{"compound": "ordered Mg0.5Zn0.5Se", "space_group": "Pmn21", "method": "GGA-PBEsol", "formation energy [eV/atom]": -0.93}
{"compound": "ScAgV2O6", "space_group": "I-42m", "method": "GGA-PBEsol", "formation energy [eV/atom]": -2.24}
{"compound": "CsGaOS", "space_group": "Pmm2", "system": "in the CsInOS lattice", "method": "PW91", "remark": "doubtful", "density of states within about 0.2 eV of the Fermi level [states/eV per atom]": 0.081}
{"compound": "Ga2TeSe", "space_group": "P3m1", "system": "+1.6% biaxial strain in the (0001) plane, other dimensions held", "method": "vdW-DF-cx", "calculated band gap [eV]": 0.30, "experimental value": "GaTe0.5Se0.5 (alloy, monoclinic, C2/m): band gap 1.8 eV (nanostructure, photoluminescence)"}
{"compound": "In3GaSe4", "space_group": "P3m1", "system": "-1% biaxial strain in the (11-20) plane", "method": "PBE+D3(BJ)", "lattice constant a [Å]": 3.938, "lattice constant c [Å]": 16.43, "density [g/cm³]": 5.453, "mean distance to the nearest neighbour [Å]": 2.608, "shortest distance from Se to its first shell of neighbours [Å]": 2.525, "longest distance from Se to its first shell of neighbours [Å]": 2.643}
{"compound": "ordered Sn0.5Ge0.5Si2N4", "space_group": "Pm", "method": "PET-MAD-S 1.6 (machine-learned potential)", "shear modulus (Hill average) [GPa]": 77.17, "Young's modulus (Hill average) [GPa]": 206.3, "Poisson's ratio (Hill average)": 0.337, "Vickers hardness (empirical estimate) [GPa]": 11.65, "longitudinal speed of sound in a polycrystal [km/s]": 8.620, "transverse speed of sound in a polycrystal [km/s]": 4.279}
{"compound": "ordered Al0.75In0.25As", "space_group": "P-43m", "method": "GW (G₀W₀@PBE)", "calculated smallest direct gap [eV]": 1.870}
{"compound": "CsCl-type MnZn", "method": "AM05", "net magnetic moment [μB/atom]": 0.00}
{"compound": "SnSi5C6", "space_group": "C2", "system": "at 10 GPa", "method": "GLLB-SC", "mean electron effective mass [m_e]": 0.31}
{"compound": "Y4As2S3", "space_group": "P-6m2", "method": "MACE-MPA-0+D3(BJ) (machine-learned potential)", "bulk modulus [GPa]": 70}
{"compound": "ordered SnS1.25Se0.75", "space_group": "Cm", "system": "ordered Cm structure with 50% unlike-atom pairs", "method": "PBEsol0", "remark": "doubtful: it includes the strain energy of another functional's geometry", "energy relative to the Cm order with 33% unlike pairs [meV/atom]": -5.055}
{"compound": "CdSnBr4", "space_group": "C2/m", "method": "GLLB-SC", "hole mass (harmonic mean over directions) [m_e]": 1.288}
{"compound": "Al6As5Sb", "space_group": "P3m1", "system": "(0001)-plane biaxial strain: +1%, cell clamped out of plane", "method": "HSE06@PBE", "calculated band gap [eV]": 1.25}
{"compound": "δ-Ni2Al3", "method": "GGA-PBE", "density [g/cm³]": 4.743, "mean distance to the nearest neighbour [Å]": 2.446, "lattice constant a [Å]": 4.037, "lattice constant c [Å]": 4.918, "mean distance from the Ni site to its 11 nearest neighbours [Å]": 2.553, "experimental value": "density 4.76 g/cm³ (hexagonal), a = 4.04 Å (δ, hP5)"}
{"compound": "NaCl", "space_group": "P63/mmc", "system": "input structure: wurtzite (B4)", "method": "GGA-PBE", "formation energy [eV/atom]": -1.80, "experimental value": "NaCl (Fm-3m): formation enthalpy -411.15 kJ/mol, or -2.1306 eV/atom (298.15 K)"}
{"compound": "ordered CaZr0.5Ti0.5O3", "space_group": "P4/mmm", "method": "GGA-PBEsol", "volume [Å³/atom]": 12.6}
{"compound": "Ag3Cu3Sn2", "space_group": "Amm2", "method": "GGA-PBE", "density of states within about 0.4 eV of the Fermi level [states/eV per atom]": 0.266}
{"compound": "ordered Si0.5Sn0.5", "space_group": "Pmma", "system": "-2.4% (001) biaxial strain", "method": "LDA", "remark": "without LO-TO splitting", "highest zone-center phonon frequency [cm-1]": 442}
{"compound": "NbAs", "space_group": "I41md", "system": "+3.6% uniaxial strain along [001], other dimensions held", "method": "GGA-PBEsol", "energy relative to the unstrained cell [meV/atom]": 14.69, "uniaxial stress, positive in tension [GPa]": 7.651}
{"compound": "ordered HfSn0.5Ge0.5O4", "space_group": "P2", "method": "PET-OMat-S (machine-learned potential)", "bulk modulus [GPa]": 165}
{"compound": "MoS2", "system": "nanosheet, uniaxial strain of +1% in the sheet plane, transverse to the shortest primitive vector", "method": "HSE", "ionization energy [eV]": 6.41}
{"compound": "Zr4ZnGeC2", "space_group": "P-6m2", "system": "+2.4% uniaxial strain along [11-20]", "method": "SevenNet-0 (machine-learned potential)", "energy relative to the unstrained cell [meV/atom]": 3.489, "uniaxial stress, positive in tension [GPa]": 2.759}
{"compound": "HfMo3N4", "space_group": "P-3m1", "system": "+4.5% shear deformation between [1-100] and [0001]", "method": "GGA-PBE", "density of states within about 0.2 eV of the Fermi level [states/eV per atom]": 0.368}
{"compound": "AgSO3", "space_group": "P21/m", "method": "MACE-MPA-0+D3(BJ) (machine-learned potential)", "lowest optical phonon at the zone centre (negative if imaginary) [cm⁻¹]": -443.9}
{"compound": "CuPt-ordered InP0.5As0.5", "system": "-2% (0001) biaxial strain", "method": "GGA-PBEsol", "energy relative to the unstrained cell [meV/atom]": 9.441, "mean in-plane stress, positive in tension [GPa]": -2.722}
{"compound": "δ-AuSn", "method": "GGA-PBEsol", "density of states within about 0.2 eV of the Fermi level [states/eV per atom]": 0.317, "mean Fermi velocity [10⁵ m/s]": 11.41, "melting point [K]": 628.0, "experimental value": "melting point 418 °C, or 691 K (thermal analysis)"}
{"compound": "zinc-blende Si0.5Ge0.5", "space_group": "F-43m", "system": "-2% [111] uniaxial strain", "method": "GGA-PBEsol", "lattice constant a [Å]": 5.534, "density [g/cm³]": 3.949, "mean distance to the nearest neighbour [Å]": 2.379, "shortest distance from Si to its first shell of neighbours [Å]": 2.379, "longest distance from Si to its first shell of neighbours [Å]": 2.402, "mean transverse strain [%]": 0.365}
{"compound": "Gd6Os7Al16", "space_group": "Fm-3m", "method": "PBE+U", "formation energy [eV/atom]": -0.54}
{"compound": "Ta4Ge3C", "space_group": "P-43m", "method": "LDA", "volume [Å³/atom]": 20.3}
{"compound": "Ti2NbN3", "space_group": "Pmmm", "method": "LDA", "remark": "doubtful: it includes the strain energy of another functional's geometry", "formation energy [eV/atom]": -1.92}
{"compound": "Ba3In2O6", "space_group": "I4/mmm", "system": "(100)-plane biaxial strain: -2.4%, cell clamped out of plane", "method": "GGA-PBE", "hole mass (harmonic mean over directions) [m_e]": 0.945, "energy relative to the unstrained cell [meV/atom]": 12.83, "mean in-plane stress, positive in tension [GPa]": -5.112}
{"compound": "Ba2NF", "space_group": "P-3m1", "system": "+1.5% (0001) biaxial strain", "method": "GGA-PBE", "volume [Å³/atom]": 23.7}